DFT results

Tl2Zn3F8 (space group C2/m, monoclinic) by r2SCAN → volume per atom 16.3 Å^3/atom
Y3Ni (space group Cmcm, orthorhombic) by r2SCAN → volume per atom 26.9 Å^3/atom
Cs2Pd3Te4 (space group Fmmm, orthorhombic) by r²SCAN+rVV10 → volume per atom 32.7 Å^3/atom
BaSrZr8Tc6Bi2 (space group Pmma, orthorhombic) by r2SCAN → volume per atom 23.1 Å^3/atom
PrIr3B (space group Cm, monoclinic) by PBEsol → volume per atom 15.4 Å^3/atom
MnAg3Sn4 (space group P-3m1, trigonal) by r2SCAN → volume per atom 22.6 Å^3/atom
Cu5PdGe5O14(CO4) (space group P1) by r²SCAN+U → volume per atom 16.1 Å^3/atom
CaFeMoSb2(PO4)6 (space group P1, triclinic) by r²SCAN+U → volume per atom 13.2 Å^3/atom
MgGa2Te4 (space group I-4, tetragonal) by r2SCAN → volume per atom 32.7 Å^3/atom
CdIn2Te4 (space group P-42m, tetragonal) by r²SCAN+rVV10 → volume per atom 35.3 Å^3/atom; vs expt.: CdIn2Te4 (I-4): volume 34.10 Å³/atom (diffraction)
NaAgF4 (space group Cmc21) by HSE06+D3 → volume per atom 13.9 Å^3/atom; vs expt.: NaAgF4 (I4/mcm): volume 13.50 Å³/atom (diffraction)
Mg6Cd2InSe9 (space group P1, triclinic) by HSEsol → volume per atom 26.8 Å^3/atom
ZnGeSe3 (space group P2221, orthorhombic) by r²SCAN+rVV10 → volume per atom 24.8 Å^3/atom
Ta4Rh9Pt7 (space group P4/mmm) by r2SCAN → volume per atom 14.8 Å^3/atom
Be2GaGe2N5 (space group P21, monoclinic) by r2SCAN → volume per atom 9.6 Å^3/atom
K2MgSn (space group P21/m, monoclinic), spin-unpolarized by r2SCAN → volume per atom 37.1 Å^3/atom
HgSn9Se18 (space group C2/m, monoclinic) by r²SCAN+rVV10 → volume per atom 26.9 Å^3/atom
CuBeAlSiPN5 (space group C2221) by r2SCAN → volume per atom 9.2 Å^3/atom
Re8B8H (space group P-6m2, hexagonal), spin-unpolarized by r2SCAN → volume per atom 10.1 Å^3/atom
In2GaO4 (space group Fd-3m, cubic) by r2SCAN → volume per atom 13.0 Å^3/atom
Cs20BiAs3S16F8 (space group P1, triclinic) by HSEsol → volume per atom 35.6 Å^3/atom
BiFeS3 (space group Pcca, orthorhombic) by r²SCAN+rVV10 → volume per atom 23.9 Å^3/atom
Mg3Cr2O8 (space group Cmce, orthorhombic) by r²SCAN+U → volume per atom 10.9 Å^3/atom
Ti2Os3Si (space group Cmmm, orthorhombic) by r2SCAN → volume per atom 13.9 Å^3/atom